Calculated properties

Ba₂SnTiO₆ (space group Amm2, no. 38) (fixed Pb₂SnTiO₆ cell) was studied in PBE (remark: without LO-TO splitting), where its highest zone-center phonon frequency equals 704 cm-1.

Within MACE-MPA-0 (machine-learned potential), CuAlO₂ (space group R3̄m, no. 166) (remark: without LO-TO splitting) is found to have a highest zone-center phonon frequency of 588 cm-1. Measurements on it find a highest zone-centre phonon of 767.2 cm⁻¹ (rhombohedral delafossite, Raman spectroscopy).

CdZnAs₄ (space group F222, no. 22) was studied in PBE (remark: without LO-TO splitting), where its highest zone-center phonon frequency equals 245 cm-1.

Within MACE-MPA-0+D3(BJ) (machine-learned potential), Ti3AlN (space group Pm-3m) (+3% uniaxial strain along [110]) (remark: without LO-TO splitting) is found to have a highest zone-center phonon frequency of 538 cm-1.